Al2 N1 P1 (P3m1, No. 156), under 5 GPa pressure
functional: PBE+D3
volume per atom: 14.4 A^3/atom

ordered Ga0.8Al0.2P (R3m, No. 160), biaxially strained by -2.25% in the (0001) plane
functional: GFN1-xTB (tight binding)
volume per atom: 21.5 A^3/atom

IrCuAl2 (Cmme)
functional: PBEsol
volume per atom: 13.3 A^3/atom

Sn3C2Ge (Cmc21)
functional: PBE
volume per atom: 20.5 A^3/atom

Hf1 Se4 V1 (P-3m1, No. 164)
functional: PBE+D3(BJ)
volume per atom: 21.5 A^3/atom

N1 Ti1, ε_[001] = +2%, uniaxial
functional: MEAM (force field)
volume per atom: 9.7 A^3/atom
measured: unstrained N1 Ti1 (Fm-3m): volume = 9.49 Å³/atom (diffraction)

Nb1 Se2 Te2 V1 (P-6m2, No. 187), under 3 GPa pressure
functional: PBE+D3(BJ)
volume per atom: 20.9 A^3/atom

NbWO4 (Cmmm), -0.75% uniaxial strain along [100]
functional: PET-OMAD-S (machine-learned potential)
volume per atom: 11.3 A^3/atom

AlB5N6 (P-62m)
functional: PBE+D3(BJ)
volume per atom: 9.4 A^3/atom

Al1 B2 Ga1 P4 (Pmm2, No. 25)
functional: rVV10
volume per atom: 20.3 A^3/atom

R8 Si (R-3, No. 148)
functional: PBE
volume per atom: 18.2 A^3/atom
measured: Si (Fd-3m): volume = 20.02 Å³/atom (298 K, diffraction)

ordered InP0.8As0.2 (R3m, No. 160), biaxially strained by -3% in the (0001) plane
functional: MACE-MPA-0 (machine-learned potential)
volume per atom: 26.2 A^3/atom